Computed values

We ran r²SCAN+rVV10 on BPH4 (P31) and found that its volume per atom is 11.4 Å^3/atom.

Measurements on BaBiO3 (R-3) find a volume of 16.52 Å³/atom (diffraction). We ran r²SCAN on rhombohedral BaBiO₃ and found that its volume per atom is 16.6 Å^3/atom.

When AuGe2 (Pbca) is calculated with rev-vdW-DF2, the volume per atom is 19.9 Å^3/atom.

When Sc₈O₇ (R3̄m, rhombohedral) is calculated with r²SCAN, the volume per atom is 11.9 Å^3/atom.

We ran r²SCAN on Bi₂O₂Te (C2/m, monoclinic) and found that its volume per atom is 22.8 Å^3/atom.

We ran r²SCAN on YMo₂SiC (Cmcm, orthorhombic) and found that its volume per atom is 16.1 Å^3/atom.

When Na2CuOsO6 (I4/m) is calculated with r²SCAN+U, the volume per atom is 11.2 Å^3/atom.

We ran GGA-PBEsol on MgNi₃Ge₂ (P6mm, hexagonal) and found that its volume per atom is 14.0 Å^3/atom.